Comparing methods with experiment: volume

### SmTl (P4/mmm)
| source | value | notes |
|---|---|---|
| r2SCAN | 28.11 Å³/atom | calculated |
| PBE | 28.72 Å³/atom | calculated |
| r²SCAN+rVV10 | 27.73 Å³/atom | calculated |
| experiment | 27.63 Å³/atom | diffraction |

### Ba4In6O13 (Iba2)
| source | value | notes |
|---|---|---|
| PBEsol | 15.61 Å³/atom | calculated |
| HSE06 | 15.73 Å³/atom | calculated |
| r2SCAN | 15.79 Å³/atom | calculated |
| experiment | 15.51 Å³/atom | diffraction |

### NbSe2 (P-6m2)
| source | value | notes |
|---|---|---|
| r²SCAN+D4 | 22.71 Å³/atom | calculated |
| experiment | 22.24 Å³/atom | diffraction |

### Mn4Al11 (P-1)
| source | value | notes |
|---|---|---|
| PBEsol | 13.7 Å³/atom | calculated |
| r2SCAN | 14.22 Å³/atom | calculated |
| PBE | 14.04 Å³/atom | calculated |
| experiment | 14.45 Å³/atom | diffraction |